{"formula": "tetragonal PbY2Ta2O9 (lead yttrium tantalum oxide)", "sg": "I4/mmm, #139", "case": "at 4 GPa", "xc": "DFT (r2SCAN)", "a [angstrom]": 3.904, "cell length c [angstrom]": 24.14, "calculated density [g cm⁻³]": 8.044, "mean nearest-neighbour distance [angstrom]": 2.072, "⟨dNN⟩ (Pb site, 12-fold coordination) [angstrom]": 2.769}
{"formula": "trigonal Te", "sg": "P3221", "case": "+0.5% uniaxial strain along [1-100]", "measured": "unstrained Te (P3121): a = 4.457, c = 5.929 Å (diffraction); unstrained Te (hexagonal-rhombohedral, P3121): density = 6.25 g/cm³", "xc": "PBE+D3(BJ)", "a [angstrom]": 4.329, "cell length c [angstrom]": 5.966, "calculated density [g cm⁻³]": 6.586, "average transverse strain [%]": -0.139}